DFT results

compound, symmetry, case, expt., functional, result
Cl2 Hf1 N2 Sn1, -, sheet, -, DFT (PBEsol), conduction band minimum below the vacuum level 5.54 eV
Cr3B4, Immm, -, "a = 2.949, b = 2.992 Å (powder, X-ray diffraction, on the paper's own axes), density 5.76 g/cm³ (theoretical density)", DFT (PBE), cell parameter a 2.918 Å; lattice constant b 2.938 Å; lattice constant c 13.02 Å; crystal density 5.928 g/cm3; mean NN distance 1.925 Å; shortest interatomic distance 1.730 Å
Be2Al3GaO8, Pm, "neutral Al vacancy (site 1 of 3), 42-atom cell, from the pure elements", -, MACE-MPA-0 (machine-learned potential), formation enthalpy 11.59 eV
WC-type molybdenum mononitride(11-20) surface, P-6m2, 5.7 Å thick film, -, DFT (PBEsol), surface energy γ 2.23 J/m^2